Calculated properties

Calculations on orthorhombic Au3 Ba1 Li2 (Cmcm) with PBEsol yield a computed E$_{gap}$ of 0.0 eV.

With r²SCAN, we obtain for orthorhombic hexavanadium tridecaoxide (Fmmm) a bulk modulus B$_{0}$ of 184 GPa.

With r²SCAN+rVV10, we obtain for the neutral Se vacancy in monoclinic Se6 Tb5 (C2/m) (μ_Se at the Se-rich limit) a formation enthalpy of 4.8 eV.

Calculations on triclinic Ge1 Li1 Te2 (P$\bar{1}$) with r²SCAN+rVV10 yield a G of 14 GPa and a Young's modulus (Y) of 34 GPa.

With r²SCAN, we obtain for NdCrO3 (Pnma) a frequency of the lowest Γ-point optical mode of 94 cm-1.

With r²SCAN+rVV10, we obtain for tetragonal In2 Se1 Si1 (I$\bar{4}$2d) a bulk modulus B$_{0}$ of 54 GPa.

With the study of a defect (r²SCAN, against HSE06's band edges), we obtain for the H interstitial in monoclinic Ca6 Ge2 O1 (P2$_{1}$/c) a defect formation enthalpy at mid-gap E$_{F}$ under the growth conditions most favourable to the defect of 0.03 eV.

Calculations on Y2CI2 (P-3m1) with r²SCAN+rVV10 yield a heat of formation of -1.2 eV atom⁻¹.

Calculations on tetragonal B8 Ir8 Lu1 Y1 (P$\bar{4}$m2) with r²SCAN yield an average volume per atom of 12 Å^3/atom.

With r²SCAN, we obtain for hexagonal Cr1 Ge2 (P6$_{2}$22) a heat of formation of 0.2 eV atom⁻¹.

Calculations on the (121) surface of BeCdGe2P4 (I-4) with r²SCAN yield a surface energy γ of 0.8 J/m2.

With r²SCAN+rVV10, we obtain for GdSbBr6 (C2) an average volume per atom of 34 Å^3/atom.

With r²SCAN+U, we obtain for Mg2WMoO6 (P1) a bulk modulus B$_{0}$ of 184 GPa.

With the study of a defect in HSE06 (with r²SCAN+rVV10's lattice and size correction), we obtain for a Br-on-S substitution in 1T-hafnium disulfide a HSE06 donor charge transition level below the conduction band minimum of 0.15 eV and a deepest defect level from the nearest band edge (HSE06) of 0.15 eV.

Calculations on rhombohedral Nb1 Se8 Zr3 (R$\bar{3}$m) with r²SCAN yield a surface energy of the most stable facet and termination of 0.04 J/m2 and a WF of the most easily formed facet in its most stable termination of 5.31 eV.

With r²SCAN+rVV10, we obtain for tetragonal barium tungstate an energy of the self-trapped hole level above the valence band maximum of 2.02 eV and a self-trapping energy of the hole polaron of 0.623 eV.

With r²SCANh, we obtain for cubic Ba1 Mg26 Se27 (Fm$\bar{3}$m) a net spin moment of 0.0 μB/atom.

With the study of a molecule's splitting in DFT (r²SCAN, on a path from the gas that only a learned potential relaxed), we obtain for monoclinic Mg5 Pd6 Sc1 (20$\bar{1}$) (P2/m) (remark: on (20−1)) a dissociative adsorption barrier of gas-phase H$_{2}$S (r2SCAN) of 0.00 eV.

Calculations on monoclinic Ag4 Ga3 O32 S8 Sc1 (C2/m) with r²SCANh yield a heat of formation of -1.6 eV atom⁻¹.

With r²SCAN+rVV10, we obtain for the (10-11) surface of Zr2NiAl3 (R-3m) a surface energy γ of 2.1 J/m2.

Calculations on a neutral S vacancy in ZnAl2S4 (Fd-3m) (S-rich) with r²SCAN yield a formation enthalpy of 4.0 eV.

With PBEsol, with HSE06's band energies, we obtain for CdZnSi2As4 (I-4) (carriers: holes) a full-matrix-element hole mobility along the axis where it is largest of 500 cm2/V·s, an ab-plane hole mobility μ$_{h}$ for tetragonal, trigonal or hexagonal symmetry of 310 cm2/V·s, a μ$_{h}$ along c (tetragonal, trigonal or hexagonal) of 500 cm2/V·s, a μ(m*$_{DOS}$/m$_{0}$)^(3/2) for holes of 120 cm2/V·s, a momentum relaxation time τ$_{m}$ for holes of 92 fs and a thermopower magnitude at a hole density of 10¹⁸ cm⁻³ from the same model of 370 uV/K.

With r²SCAN, we obtain for tetragonal Cd2 Cu1 Ga1 Te4 (I$\bar{4}$) a r2SCAN electronic dielectric constant of 9.39.

Calculations on the (31-2) surface of Ni2PtSi4 (C2/m) (no spin) with r²SCAN yield an electron work function of 4.8 eV.

When Na2 S3 Zn2 (C2/c) is measured, the band gap is 3.6 eV (powder, diffuse reflectance). Calculations on monoclinic Na2 S3 Zn2 (C2/c) with r²SCAN+rVV10 yield a computed E$_{gap}$ of 2.8 eV.

Calculations on monoclinic Mn1 O6 Si2 Zn1 (10$\bar{1}$) (P2$_{1}$/c) with r²SCAN yield a surface energy γ of 1.2 J/m2.

Calculations on A15 molybdenum with r²SCAN+rVV10 yield a net spin moment of 0.0 μB/atom.

With r²SCAN+rVV10, we obtain for cubic Ba1 O6 Sn1 Sr1 Zr1 (211) (F$\bar{4}$3m) a surface energy γ of 1.7 J/m2.

With r²SCAN+rVV10, we obtain for orthorhombic Gd5 O12 Y3 (I2$_{1}$2$_{1}$2$_{1}$) a G of 61 GPa and a Young's modulus (Y) of 160 GPa.

Calculations on BaBiBS4 (C2/m) with r²SCAN+rVV10 yield a density of 4.67 g/cm^3, an energy above the convex hull of competing phases of 1 meV atom⁻¹ and a cohesive energy (E$_{coh}$) of 4.46 eV atom⁻¹.

Calculations on orthorhombic Ho2 La1 Si4 (Immm) with r²SCAN yield a heat of formation of -0.8 eV atom⁻¹.

Calculations on La$_{3}$Fe$_{5}$O$_{12}$ garnet with HSE06, on the structure from r²SCAN, of the electrons alone, at long wavelengths yield a n (HSE06) of 2.162 and a birefringence Δn calculated with HSE06 of 0.000.